First-principles data

## KScO₂(112̄0) slab in R3̄m, rhombohedral, 4.8 Å thick
DFT (PBEsol) results
theoretical band gap: 2.25 eV

## Nb2W2Mo in C2/m, (100) surface, 6.5 Å film
DFT-LDA results
average distance from each atom to its closest neighbor: 2.588 Å
vertical distance between the film's topmost and bottommost nuclei: 4.873 Å
minimum interatomic distance: 2.558 Å

## CuPt-ordered GaP₀.₅As₀.₅(112̄0) slab, 3.9 Å thick
DFT (PBE) results
remark: doubtful: it includes the strain energy of another functional's geometry
specific surface energy: 0.48 J m-2

## cubic perovskite LaAlO₃
SevenNet-0 (machine-learned potential) results
volume per atom: 11.1 A^3/atom
observed: volume = 11.08 Å³/atom (diffraction)

## In₃PAs₂(112̄0) slab in P3m1, trigonal, 4.3 Å thick
DFT (PBEsol) results
specific surface energy: 0.48 J m-2

## ordered InTe₀.₅S₀.₅(100) slab in Pmn2₁, orthorhombic, 6.4 Å thick
HSEsol results
CBM depth below vacuum: 4.93 eV

## ScInO₃(0001) slab in R3̄, rhombohedral, 19.2 Å thick
DFT (PBEsol) results
average distance from each atom to its closest neighbor: 2.061 Å
vertical distance between the film's topmost and bottommost nuclei: 16.95 Å
minimum interatomic distance: 1.979 Å

## 3R-MoS₂ in R3m, rhombohedral, neutral Mo-site vacancy (VMo), Mo-rich chemical potentials, 36 atoms per supercell, biaxial ε∥ = -1% in (0001)
DFT-LDA results
remark: doubtful: it includes the strain energy of another functional's geometry
ΔEf: 7.54 eV

## GeSi₂ in C2/m, monoclinic, neutral Si-site vacancy (VSi) (next to 2 Ge and 2 Si), 36-atom host supercell, Ge-rich regime
DFT (PBE) results
remark: doubtful
ΔEf: 2.81 eV

## wurtzite GaN in P63mc
r²SCAN+D3(BJ) results
G_VRH: 114.7 GPa
aggregate Young's modulus Y (VRH): 289.1 GPa
elastic tensor component C11: 367.7 GPa
elastic tensor component C12: 136.9 GPa
elastic tensor component C13: 98.32 GPa
elastic tensor component C33: 406.8 GPa
observed: shear modulus = 118 GPa, Young's modulus = 295 GPa (nanoindentation), C11 = 390 GPa (wurtzite, single crystal, bulk), C12 = 145 GPa (wurtzite, single crystal, bulk), C13 = 106 GPa (single crystal, 300 K), C33 = 390 GPa (wurtzite, 298 K)

## B2 RuAl in Pm-3m, neutral Al-on-Ru antisite, 32-atom cell, Ru-rich
r2SCAN meta-GGA results
ΔEf: 1.50 eV

## ScSbSTe₂ in R3m, rhombohedral, sheet, 2-layer stack
DFT-LDA results
electron work function: 3.32 eV

## AuTlSe2 in I-4m2, (100) surface, 9.1 Å film
DFT (PBEsol) results
remark: doubtful: the cells may differ in a second way, such as a distortion that only some of them made, so their differences needn't come from the stated change
specific surface energy: 0.08 J m-2

## In₂GaAlN₄(010) slab in Cm, monoclinic, 8.4 Å thick
AM05 results
ionization energy: 5.20 eV

## NbSeSBr₂ in C2/m, monoclinic, sheet, layer count 1
r²SCAN+D3(BJ) results
theoretical lowest direct bandgap: 1.495 eV

## ordered PbS₀.₅Se₀.₅(110) slab in P4/mmm, tetragonal, 9.2 Å thick
revPBE results
remark: doubtful: it includes the strain energy of another functional's geometry
specific surface energy: 0.20 J m-2